{"compound": "Sr2RuNbO6", "space_group": "I4/m", "system": "-1.5% biaxial strain in the (001) plane, other dimensions held", "method": "GGA-PBEsol", "net spin moment [μB/atom]": 0.1}
{"compound": "PbS₂Zn", "space_group": "P6̄m2", "method": "HSE", "computed minimum direct band gap [eV]": 0.998}
{"compound": "La5YO9", "space_group": "P3m1", "method": "MACE-MPA-0 (machine-learned potential)", "C44 [GPa]": 57.84, "νH": 0.383, "longitudinal wave speed cL in a polycrystal [km s⁻¹]": 4.807, "S-wave velocity of the polycrystalline material [km s⁻¹]": 2.095, "Debye temperature from elastic constants [K]": 279.0}
{"compound": "YReSi", "space_group": "P4/nmm", "method": "PET-OMat-S (machine-learned potential)", "volume per atom [A^3/atom]": 19}
{"compound": "Cd₂HgS₂Se", "space_group": "P3m1", "method": "Stillinger-Weber (force field)", "min. optical phonon freq. at Γ (imag. as negative) [cm^-1]": 54.38}
{"compound": "ClIn₂N", "system": "two-dimensional crystal", "method": "GLLB-SC", "electron effective mass [m_0]": 0.17}
{"compound": "GeSi5N8", "space_group": "F-43m", "method": "GGA-PBE", "remark": "doubtful: it includes the strain energy of another functional's geometry", "enthalpy of formation [eV/atom]": -0.8}
{"compound": "AgSn₂", "space_group": "Fm3̄m", "method": "PET-OMat-S (machine-learned potential)", "min. optical phonon freq. at Γ (imag. as negative) [cm^-1]": 64.93}
{"compound": "tetragonal O₃W", "space_group": "P4/ncc", "method": "BLYP", "computed bandgap energy [eV]": 0.6, "experimental value": "O3W (phase not stated): band gap = 2.8 eV (indirect, approximate)"}
{"compound": "Al₃O₆Sc", "space_group": "R3", "system": "under uniaxial strain of +2.4% in the [0001] direction", "method": "GGA-PBEsol", "volume per atom [A^3/atom]": 9}
{"compound": "ellisite (AsS₃Tl₃)", "method": "r²SCAN", "m.p. [K]": 678.2, "experimental value": "melting point = 295 °C (incongruent, decomposes on fusion, freezing-point curves)"}
{"compound": "LuNbP2I2", "space_group": "Pm", "method": "PBE+D3(BJ)", "lattice parameter along the a axis [angstrom]": 6.194, "unit-cell parameter b [angstrom]": 3.809, "c lattice constant [angstrom]": 6.699, "crystallographic density Dx [g cm⁻³]": 6.131, "mean nearest-neighbour (NN) spacing [angstrom]": 2.620, "lattice parameter β (conventional cell) [°]": 90.25}
{"compound": "Dy2NiRuO6", "space_group": "P21/c", "method": "PBE+U", "volume per atom [A^3/atom]": 12}
{"compound": "Fe₇Ge₄", "space_group": "P6̄m2", "system": "-1% (112̄0) biaxial strain", "method": "CHGNet 0.3.0 (machine-learned potential)", "volume per atom [A^3/atom]": 13}
{"compound": "EuReSbBi", "space_group": "I4/mmm", "method": "GGA-PBEsol", "volume per atom [A^3/atom]": 24}
{"compound": "Cu₂Pt", "space_group": "P3̄m1", "system": "+0.5% (0001) biaxial strain", "method": "GGA-PBE", "min. optical phonon freq. at Γ (imag. as negative) [cm^-1]": 78.02}
{"compound": "In2AlP2As", "space_group": "Cm", "system": "-1% uniaxial strain along [010]", "method": "GGA-PBEsol", "min. optical phonon freq. at Γ (imag. as negative) [cm^-1]": 58.46}
{"compound": "N₃NbTi₂", "space_group": "P3̄m1", "system": "+1.2% (0001) biaxial strain", "method": "DFT-LDA", "density of states within about 0.2 eV of the Fermi energy [states/eV per atom]": 0.481}
{"compound": "Janus PtSSe", "method": "DFT-LDA", "⟨vF⟩ [10⁵ m/s]": 4.059}
{"compound": "HfMoN₂", "space_group": "P6̄m2", "method": "GGA-PBEsol", "lattice parameter along the a axis [angstrom]": 3.605, "c lattice constant [angstrom]": 4.385, "crystallographic density Dx [g cm⁻³]": 10.18, "mean nearest-neighbour (NN) spacing [angstrom]": 2.081, "shortest Hf–neighbor distance in the first coordination shell [angstrom]": 2.081, "maximum first-shell Hf–neighbour separation r_max [angstrom]": 2.192}
{"compound": "Fe₂NiSn", "space_group": "Ama2", "method": "PET-OMat-S (machine-learned potential)", "Hill shear modulus [GPa]": 65.74, "isotropic Young's modulus in the Voigt–Reuss–Hill (VRH) scheme [GPa]": 165.6}
{"compound": "FeMnNi₆", "space_group": "P4/mmm", "system": "-2.25% (110) biaxial strain", "method": "BLYP", "density of states within about 0.4 eV of the Fermi energy [states/eV per atom]": 0.848, "spin polarisation of the electronic states near the Fermi level [%]": -18.78, "largest single-site spin moment (m_max) [μB]": 2.984}
{"compound": "Li2ScTa", "space_group": "Pmm2", "method": "GGA-PBEsol", "density of states within about 0.2 eV of the Fermi energy [states/eV per atom]": 0.770, "⟨vF⟩ [10⁵ m/s]": 3.163}
{"compound": "CdTe", "space_group": "P6₃/mmc", "method": "GGA-PBE", "E − E_rocksalt [meV/atom]": -32.22}
{"compound": "MoNbSe₂Te₂", "space_group": "P6̄m2", "system": "-2% (0001) biaxial strain", "method": "rev-vdW-DF2", "density of states within about 0.2 eV of the Fermi energy [states/eV per atom]": 0.620, "energy relative to the unstrained structure [meV/atom]": 9.533, "avg. in-plane stress (+ = tension) [GPa]": -3.060}
{"compound": "Ag₂Cl₆Sn", "space_group": "P4/mnc", "method": "MACE-MPA-0 (machine-learned potential)", "volume per atom [A^3/atom]": 30}
{"compound": "berthierite (FeSb2S4)", "space_group": "Pnma", "system": "at 2 GPa", "method": "r²SCAN", "maximum first-shell Fe–neighbour separation r_max [angstrom]": 2.372, "volume change [%]": -4.095}
{"compound": "Al₃AuHf₂", "space_group": "R3̄m", "system": "-1.2% (112̄0) biaxial strain", "method": "MACE-MPA-0 (machine-learned potential)", "volume per atom [A^3/atom]": 17}
{"compound": "K3MoBr6", "space_group": "Fm-3m", "method": "GGA-PBE", "largest single-site spin moment (m_max) [μB]": 2.550}
{"compound": "O₅TaV", "space_group": "I4mm", "method": "GGA-PBE", "volume per atom [A^3/atom]": 17, "experimental value": "O5TaV (Pnma): volume = 16.19 Å³/atom (diffraction)"}
{"compound": "Al4P3As", "space_group": "I-42m", "method": "MACE-MPA-0 (machine-learned potential)", "Hill shear modulus [GPa]": 43.20, "isotropic Young's modulus in the Voigt–Reuss–Hill (VRH) scheme [GPa]": 112.5, "C11 [GPa]": 130.5, "C12 [GPa]": 76.95, "C13 [GPa]": 76.97, "C33 [GPa]": 128.9}
{"compound": "Hf₃O₈Si", "space_group": "C2/m", "system": "+2% (010) biaxial strain", "method": "GGA-PBE", "computed minimum direct band gap [eV]": 2.707}